First-principles data

Crystal, Symmetry, Functional, Result, observed
ThCr2Si2-type YIr2Si2, -, GGA-PBEsol, "mass per unit volume 10.87 g/cc; average nearest-neighbor distance 2.532 Å; unit cell dimension a 4.041 Å; c 9.907 Å; ⟨d_NN⟩ (Y site, 16-fold coordination) 3.148 Å", "a = 4.048 Å (ThCr2Si2-type (low-temperature polymorph), 300 K, powder XRD)"
monoclinic PtPd2CoSi4, Pm, GGA-PBEsol, mass per unit volume 8.705 g/cc; average nearest-neighbor distance 2.353 Å; unit cell dimension a 5.443 Å; cell length b 3.422 Å; c 5.931 Å; angle between the a and c axes of the conventional cell 90.47 °, -